formula; space group; case; method; remark; average volume per atom [Å3/atom]; expt.
Sc2AsPO8; I-4m2; under uniaxial strain of +1% in the [100] direction; SevenNet-0+D3(BJ) (machine-learned potential); -; 11.2; -
Nb4CrSi3; I4/mcm; -; PBE; -; 15.3; -
IrNiSi2; Pmc2_1; -; PET-OMat-S (machine-learned potential); -; 13.3; -
ordered Ga0.75Al0.25P; R3m; under 1.5 GPa pressure; PBE; -; 20.5; -
Au5Cu3Sn8; P2/m; under uniaxial strain of +2% in the [001] direction; PBEsol; -; 21.1; -
CrMnTe2; Pmma; optimized starting from Pmc2_1; PBE; -; 22.8; -
ordered ZnSi0.5Ge0.5P2; Pc; -; PBEsol; -; 19.2; -
Ta4Nb4SiCN4; C222; -1.5% biaxial strain in the (001) plane; PBEsol; -; 12.6; -
In3Te4; Fd-3m; -; r2SCAN; -; 34.5; -
Nb2CAl; R-3m; -; r2SCAN; -; 14.8; -
ordered ZrGe0.5Si0.5O4; Cmm2; -; rigid-ion Morse (force field); -; 10.8; -
Sn2HfTiO6; I4mm; -; PBEsol; -; 13.1; -
cubic perovskite BaMoO3; Pm-3m; -; rev-vdW-DF2; -; 13.3; -
In5NAs4; Cm; -; SevenNet-l3i5 (machine-learned potential); -; 26.1; -
Li2BeCrO4; C222_1; -; PBE+U; -; 10.1; -
MoP; P-6m2; -2.25% biaxial strain in the (0001) plane; rSCAN; -; 14.0; unstrained MoP (P-6m2): volume 14.35 Å³/atom (diffraction)
SnSi3CGe3; Cm; +0.75% biaxial strain parallel to (010); PBEsol; -; 19.6; -
double perovskite Ba2CaOsO6; -; under 6 GPa pressure; PBE; -; 14.3; Ba2CaOsO6 (Fm-3m) at ambient pressure: volume 14.60 Å³/atom (diffraction)
tetragonal zirconium(IV) oxide; -; under uniaxial strain of +2% in the [001] direction; CHGNet 0.3.0 (machine-learned potential); -; 11.9; unstrained ZrO2 (P42/nmc): volume 11.13 Å³/atom (diffraction)
B2 ScRu; Pm-3m; +1% biaxial strain in the (111) plane; PET-OMAD-S (machine-learned potential); -; 16.0; unstrained ScRu (Pm-3m): volume 16.43 Å³/atom (diffraction)
Cd3Mg3S5Se; Pmm2; -; RPBE; -; 20.7; -
FePd; Pm-3m; at 1.5 GPa; PBEsol; not the ground state; 13.4; -
ordered ScIn0.5Al0.5O3; R3; -1% biaxial strain parallel to (0001); PBE; -; 11.2; -
GaAlNP; P3m1; -2% biaxial strain parallel to (0001); r2SCAN; -; 14.6; -